Simulation summary

HfZrTi₂O₈ in P1, No. 1 by PBE (remark: doubtful: it includes the strain energy of another functional's geometry) => E_f -3.18 eV/atom
InGa₂As₂Sb in P3m1, No. 156, neutral point defect Ga_In, supercell size: 24 atoms by LDA (remark: doubtful) => DOS near EF (about ±0.4 eV) 0.045 states/eV per atom
(100) MgO surface in P4₂/mnm, No. 136, 8.3-Å-thick slab by AM05 (remark: doubtful: it includes the strain energy of another functional's geometry) => surface energy γ 1.02 J m⁻²; vs experiment: MgO (Fm-3m): surface energy = 1.2 J/m² ((100) face, fracture energy, fracture experiments)
IrCo3Si4 in R3 by r²SCAN => E_f -0.50 eV/atom
CsSrBr3 in Pnma, (001) surface, 16.2 Å film by PBEsol => ionization energy 6.53 eV
Ba2TiNbO6 in Fm-3m by AM05 => calculated energy band gap 0.00 eV
CrF₃ in R3̄c, No. 167, point defect Zn_Cr, 25% Zn doping by r²SCAN => calculated largest Eg near the Fermi energy 2.322 eV, calculated energy separation between the highest filled and lowest empty states 0.000 eV
K2TaNbO6 in Fm-3m by PBE+U => calculated largest Eg near the Fermi energy 1.668 eV, calculated energy separation between the highest filled and lowest empty states 1.668 eV; vs experiment: KTa0.5Nb0.5O3 (alloy): band gap = 3.6 eV
Hf₃S₅Se in P3m1, No. 156 by PBE => calculated largest Eg near the Fermi energy 0.419 eV, calculated energy separation between the highest filled and lowest empty states 0.419 eV; vs experiment: Hf3S5Se (alloy, P-3m1): band gap = 1.73 eV (300 K, optical absorption edge)
Au2In3Sn in R3m by PET-OMAD-S (machine-learned potential) => cell volume per atom 23.6 Å^3/atom
BaCaGa₄P₄ in P3̄m1, No. 164 by optB88-vdW => DOS near EF (about ±0.2 eV) 0.043 states/eV per atom
WAl₅ in P6₃22, No. 182 by LDA => unit-cell parameter a 4.849 Å, cell parameter along the c axis 8.775 Å, crystallographic density Dx 5.925 g/cc, mean NN distance 2.721 Å, smallest interatomic separation 2.718 Å; vs experiment: WAl5 (δ, hexagonal MoAl5-type): density = 5.71 g/cm³ (X-ray)
ZrTa2C3 in P-3m1 by PBE => DOS near EF (about ±0.2 eV) 0.299 states/eV per atom
TiIrO4 in Cmmm, (010) surface, 6.5 Å film by PBE (remark: doubtful: it includes the strain energy of another functional's geometry) => surface energy γ 0.77 J m⁻²
hcp Ag in P63/mmc, neutral Ag interstitial, 36-atom cell by SCC-DFTB (tight binding) => DOS near EF (about ±0.4 eV) 0.310 states/eV per atom
(001) α-ZnP₂ surface, 18.4-Å-thick slab by PW91 (remark: doubtful: it includes the strain energy of another functional's geometry) => surface energy γ 0.51 J m⁻²